{"formula": "NiSr3N2O", "sg": "P4/mmm, no. 123", "case": "-0.75% (001) biaxial strain", "xc": "PBEsol+SOC", "largest atomic spin magnetic moment [μ_B]": 0.933, "maximum on-site orbital magnetic moment (absolute value) [μ_B]": 0.015}
{"formula": "ordered HfSnS3.5Se0.5", "sg": "P3m1, no. 156", "xc": "r2SCAN+D3(BJ)", "cell volume per atom [Å³ per atom]": 23.1}
{"formula": "molybdenum mononitride", "sg": "P63/mmc, no. 194", "xc": "DFT-HSE06", "cell volume per atom [Å³ per atom]": 9.8, "expt.": "MoN (P63mc): volume 10.01 Å³/atom (diffraction)"}
{"formula": "CsCl-type CoTi", "xc": "DFT (LDA)", "magnetization M [μB per atom]": 0.00}
{"formula": "tungsten diselenide", "sg": "P-6m2, no. 187", "case": "+5.4% [11-20]/[1-100] shear strain", "xc": "r2SCAN+rVV10", "remark": "doubtful", "effective mass of electrons [m0]": 0.54}
{"formula": "MnCo3Al2 intermetallic", "sg": "P4/mmm, no. 123", "xc": "DFT-PBEsol", "lowest zone-center optical phonon frequency (negative if imaginary) [cm-1]": 160.6}
{"formula": "cadmium(II) sulfide", "sg": "P3121, no. 152", "xc": "Stillinger-Weber (force field)", "remark": "doubtful", "cell volume per atom [Å³ per atom]": 24.3, "expt.": "CdS (F-43m): volume 24.81 Å³/atom (diffraction)"}
{"formula": "MgHg5S3Se3", "sg": "P3m1, no. 156", "xc": "DFT-PBEsol", "cell volume per atom [Å³ per atom]": 26.8}
{"formula": "Al2CuAgO4", "sg": "P-6m2", "xc": "DFT-HSE06", "formation energy from the elements [eV per atom]": -2.15}
{"formula": "AuNiCo6In4 intermetallic", "sg": "P3m1, no. 156", "xc": "DFT-r2SCAN", "cell volume per atom [Å³ per atom]": 14.8}
{"formula": "Gd2CN2O2", "sg": "P-3m1, no. 164", "case": "-1.6% (0001) biaxial strain", "xc": "HSE06+BSE", "remark": "doubtful", "binding energy of the lowest zero-momentum exciton [eV]": 0.687, "real part of the complex refractive index at 589 nm with excitonic effects": 2.056}
{"formula": "Cs4SrCaMg2Bi4", "sg": "C2", "xc": "DFT (LDA)", "theoretical energy gap [eV]": 0.54}
{"formula": "VHg intermetallic", "sg": "R-3m, no. 166", "xc": "DFT-r2SCAN", "remark": "not the ground state; doubtful: it relaxed to a cell whose proportions differ from the given one's by over 8%", "cell volume per atom [Å³ per atom]": 19.2}
{"formula": "BaGa2Te4 (barium gallium telluride)", "sg": "Cccm, no. 66", "xc": "PET-OMat-S (machine-learned potential)", "formation energy from the elements [eV per atom]": -0.80}
{"formula": "chalcopyrite AgInSe2", "sg": "I-42d", "case": "+2.4% uniaxial strain along [001]", "xc": "DFT-PBEsol", "reflectance (589 nm) [%]": 32.13, "real part of the complex refractive index at 589 nm": 2.976, "extinction coefficient k at 589 nm": 1.316, "real part of the complex refractive index at 193 nm": 1.679, "extinction coefficient k at 193 nm": 1.936, "expt.": "unstrained AgInSe2 (chalcopyrite, I-42d): refractive index 2.62 (at 10600 nm)"}
{"formula": "copper germanium selenide", "sg": "Cmc21, no. 36", "case": "-0.5% (010) biaxial strain", "xc": "DFT-HSE06", "cell volume per atom [Å³ per atom]": 21.8, "expt.": "unstrained Cu2GeSe3 (Cc): volume 21.48 Å³/atom (293 K, diffraction)"}
{"formula": "Y2HfO5 (yttrium hafnium oxide)", "sg": "Cmcm, no. 63", "case": "+2.4% (001) biaxial strain", "xc": "DFT-PBEsol", "effective mass of electrons [m0]": 0.53}
{"formula": "HfNb2Cu", "sg": "P4/mmm", "xc": "DFT-r2SCAN", "formation energy from the elements [eV per atom]": 0.11}
{"formula": "Ba5Bi4 intermetallic", "sg": "Cmce, no. 64", "xc": "DFT-r2SCAN", "theoretical energy gap [eV]": 0.26}
{"formula": "ordered TiTa0.5Nb0.5NiSi5", "sg": "I4/mmm, no. 139", "xc": "SevenNet-l3i5 (machine-learned potential)", "shear modulus (VRH average) [GPa]": 25.98, "Young's modulus (Voigt–Reuss–Hill average) [GPa]": 73.53, "elastic tensor component C11 [GPa]": 247.9, "elastic tensor component C12 [GPa]": 146.2, "elastic tensor component C13 [GPa]": 93.73, "elastic tensor component C33 [GPa]": 176.4}
{"formula": "La4As2SSe2", "sg": "C2/m, no. 12", "case": "uniaxial strain ∥ [010]: -2%", "xc": "DFT-HSE06", "density of electronic states g(E) within roughly 0.2 eV on either side of the Fermi level [states/eV per atom]": 0.240}
{"formula": "manganese distannide", "sg": "I4/mcm, no. 140", "case": "+2.4% (110) biaxial strain", "xc": "DFT-r2SCAN", "magnetization M [μB per atom]": 1.17}
{"formula": "ScNbMnFe intermetallic", "sg": "P42/mmc, no. 131", "xc": "DFT-PBEsol", "theoretical energy gap [eV]": 0.00}
{"formula": "SnSb2Te4", "sg": "R-3m, no. 166", "case": "at a pressure of 6 GPa", "xc": "rSCAN", "theoretical energy gap [eV]": 0.00}
{"formula": "Ti3ZrHf2Ge2Si", "sg": "Amm2, no. 38", "xc": "MACE-MPA-0 (machine-learned potential)", "shear modulus (VRH average) [GPa]": 86.19, "Young's modulus (Voigt–Reuss–Hill average) [GPa]": 217.0, "Poisson's ratio ν_H in the Hill approximation": 0.259, "longitudinal sound velocity v_l (polycrystalline) [km/s]": 5.745, "transverse wave speed c_T in a polycrystalline solid [km/s]": 3.277, "θ_D from elastic constants [K]": 416.9}
{"formula": "La2MgSiO6", "sg": "R-3, no. 148", "case": "(0001) in-plane biaxial strain of -3.6%, no out-of-plane cell relaxation", "xc": "DFT-PBEsol", "remark": "doubtful", "hole eff. mass (directional harmonic avg.) [m0]": 1.717}
{"formula": "Ca2TaHfO6", "sg": "R3", "xc": "MACE-MPA-0 (machine-learned potential)", "lowest zone-center optical phonon frequency (negative if imaginary) [cm-1]": 147.8}
{"formula": "Sr3Pd3Ga2Sn intermetallic", "sg": "Imm2, no. 44", "xc": "r2SCAN+SOC", "remark": "doubtful: it includes the strain energy of another functional's geometry", "total energy with respect to the Amm2-ordered phase [meV atom⁻¹]": 3.250}
{"formula": "CsHgN3O6", "sg": "R3", "xc": "DFT-HSE06", "remark": "doubtful: two programs disagree under PBEsol", "theoretical energy gap [eV]": 2.52}
{"formula": "ordered Ga0.75Al0.25Se0.75S0.25", "sg": "P3m1, no. 156", "case": "+0.75% (0001) biaxial strain", "xc": "HSE06+D3", "theoretical energy gap [eV]": 1.91}
{"formula": "ordered AlAs0.2Sb0.8", "sg": "I-4, no. 82", "xc": "DFT (LDA)", "hole eff. mass (directional harmonic avg.) [m0]": 0.190}
{"formula": "Na2Fe2OSe2", "sg": "I4/mmm", "case": "spins up-down-up-down", "xc": "DFT-r2SCAN", "theoretical energy gap [eV]": 0.00}